First-principles data

Q: What does DFT-r2SCAN give for Mn4NiC2As [P-6m2, no. 187] (+1.6% (11-20) biaxial strain, out-of-plane dimension fixed)?
A: The average DOS within approximately ±0.2 eV of the Fermi level is 0.578 states/eV per atom, the spin polarization near the Fermi level is -32.43 % and the largest atomic spin magnetic moment is 2.966 μ_B.

Task: estimate the DFT-r2SCAN result for Zr3PbC [Cmcm, no. 63].
Answer: ΔEf -0.71 eV atom⁻¹

Q: What does DFT-PBEsol give for Sc2PdNi3Al2 [P3m1, no. 156]?
A: The ΔEf is -0.67 eV atom⁻¹.

Q: What does DFT-r2SCAN give for Nb2WCo4Ag [Pmmm, no. 47] (with the lattice vectors of Nb2WCo4Ni)?
A: The theoretical Eg is 0.00 eV.

Q: What does r2SCANh give for Ag2SnSiTe4 [P1] (+4.5% uniaxial strain along [010])?
A: The theoretical Eg is 0.72 eV.

Task: estimate the SevenNet-l3i5 (machine-learned potential) result for PbPdSe2O6 [C2/c, no. 15].
Answer: mean atomic volume 16.7 Å³/atom

Q: What does PET-MAD-S 1.6 (machine-learned potential) give for In6PAs5 [R3]?
A: The lowest Γ-point phonon frequency excluding acoustic modes (imaginary reported as negative) is 48.34 1/cm.

Task: estimate the DFT (LDA) result for Ni2In-type BaF2 (external pressure of 16 GPa).
Answer: theoretical Eg (direct) 5.763 eV
Experiment gives BaF2 (Fm-3m) at ambient pressure a smallest direct gap of 11.0 eV (far-UV reflectance).

Q: What does SevenNet-l3i5 (machine-learned potential) give for SrMnIn3 [Pm-3m]?
A: The ΔEf is -0.09 eV atom⁻¹.

Q: What does DFT-r2SCAN give for Al2TaC2 [C2/c, no. 15]?
A: The ΔEf is -0.04 eV atom⁻¹.

Q: What does PET-OMat-S (machine-learned potential) give for Sc4Zr2Al2SiC [I4/mmm, no. 139]?
A: The mean atomic volume is 21.1 Å³/atom.

Task: estimate the DFT-r2SCAN result for Ni5Cu [P-6m2] (+0.75% biaxial strain in the (0001) plane).
Answer: net spin moment 0.58 μB/atom

Task: estimate the DFT-HSE06 result for Ta2Ir5RuAl4 [I4/mmm].
Answer: theoretical Eg 0.00 eV

Task: estimate the DFT-r2SCAN result for Si [R-3m, no. 166].
Answer: average DOS within approximately ±0.2 eV of the Fermi level 0.386 states/eV per atom

Q: What does DFT (LDA) give for AgAuSn [F-43m, no. 216]?
A: The mean atomic volume is 21.3 Å³/atom.

Task: estimate the DFT-PBEsol result for AgSbO [Pnma, no. 62] (remark: doubtful: two programs disagree under PBEsol).
Answer: ΔEf -0.27 eV atom⁻¹